Simulation summary

Task: estimate the r2SCAN result for tetragonal AgInTe₂ [P4/mmm, tetragonal].
Answer: net spin moment 0.00 μB/atom

Q: What does r2SCAN+U give for monoclinic Na₂FeIO₆ [P2₁/c, monoclinic]?
A: The crystal density is 4.94 g/cm³ and the signed distance to the hull of all other phases (positive above) is -13 meV/atom.

Task: estimate the PBE result for rhombohedral Pu₂Pt₃Ga [R3̄m, rhombohedral].
Answer: formation energy from the elements -0.83 eV per atom

Task: estimate the r2SCAN result for MgScAlO4 [R3m].
Answer: incompressibility 180 GPa
Measurements on MgScAlO4 (rhombohedral YbFe2O4-type layered, R-3m) find a bulk modulus of 143 GPa (300 K, high-pressure synchrotron powder XRD).

Q: What does r2SCAN give for monoclinic Ra(N₃)₂ [C2/m, monoclinic]?
A: The volume per atom is 18.2 Å^3/atom.

Q: What does r2SCAN+rVV10 give for tetragonal NaLuO₂ [I4₁/amd, tetragonal]?
A: The net spin moment is 0.00 μB/atom.

Q: What does r2SCAN give for CrB-type SrSi [Cmcm, orthorhombic]?
A: The volume per atom is 27.6 Å^3/atom.
Experimentally, it has a volume of 27.64 Å³/atom (diffraction).

Task: estimate the r2SCAN result for rhombohedral LuHf₂N₂ [R3̄m, rhombohedral].
Answer: crystal density 12.78 g/cm³, signed distance to the hull of all other phases (positive above) 16 meV/atom, cohesive energy (E_coh) 6.96 eV per atom and total DOS at the Fermi energy 0.39 per eV per atom

Task: estimate the r2SCAN+U fit to orders result for monoclinic CaFe₁₁O₁₆ [Pm, monoclinic] (transition: Curie).
Answer: mean-field TC from exchange constants fitted to the energies of magnetic configurations 566 K, Weiss constant from a fit to ordered spin states -430 K, spin-wave bandwidth from exchange constants fitted to magnetic orderings 126 meV and spin stiffness D (fit to magnetic orderings) 176 meV Å²

Q: What does r2SCAN give for monoclinic RhP₂O₇ [P2₁, monoclinic]?
A: The formation energy from the elements is -1.82 eV per atom.

Q: What does r2SCAN+D4 give for monoclinic SbTe₅SI₃ [P2₁/m, monoclinic]?
A: The net spin moment is 0.00 μB/atom.

Q: What does the Bethe-Salpeter equation (on r2SCAN's bands) give for Cs2TiI6 [Fm-3m] (gap: HSE06)?
A: The lowest singlet exciton binding energy from the Bethe–Salpeter equation is 0.725 eV, the first bright exciton energy above S1 is 337 meV, the first bright exciton's total oscillator strength is 0.74 per nm³, the oscillator strength f of the lowest-energy bright exciton, maximized over light polarization is 1.1 per nm³ and the E(S1) − E(T1) is 107.9 meV.

Q: What does PBE give for tetragonal MoIrAl₂ [P4/nmm, tetragonal]?
A: The volume per atom is 14.7 Å^3/atom.

Task: estimate the r2SCANh result for tetragonal LiTlS₂ [I4̄2d, tetragonal].
Answer: volume per atom 23.6 Å^3/atom

Q: What does r2SCAN give for tetragonal KLiZrF₆ [P4/nmm, tetragonal]?
A: The formation energy from the elements is -3.67 eV per atom.

Task: estimate the r2SCAN result for rhombohedral Nb₇O₁₂ [R3̄, rhombohedral].
Answer: formation energy from the elements -2.54 eV per atom

Q: What does LDA give for YRu3Be2 [P6/mmm]?
A: The net spin moment is 0.00 μB/atom.

Task: estimate the HSE06 result for monoclinic Na₆(C₂)(CN₂)₂ [C2/m, monoclinic].
Answer: computed min. direct gap 4.82 eV

Task: estimate the r2SCAN+U result for monoclinic SrMn₃O₄ [P2₁/m, monoclinic].
Answer: volume per atom 15.2 Å^3/atom

Task: estimate the r2SCAN result for hexagonal CoIn [P6/mmm, hexagonal].
Answer: volume per atom 17.8 Å^3/atom

Q: What does HSE06 give for monoclinic Au₄TeI₂ [C2/m, monoclinic]?
A: The computed band-gap energy is 1.30 eV.

Q: What does r2SCAN give for trigonal ZrMnFe [P3̄m1, trigonal]?
A: The formation energy from the elements is -0.16 eV per atom.

Task: estimate the HSEsol result for orthorhombic Cs₂CaBrCl₃ [Cmcm, orthorhombic].
Answer: formation energy from the elements -2.32 eV per atom

Q: What does diffusion Monte Carlo on cohesion (with LDA's fixed nodes) give for anti-K2NiF4-type Ca₄P₂O?
A: The cohesive energy E_coh from diffusion quantum Monte Carlo is 4.27 eV per atom.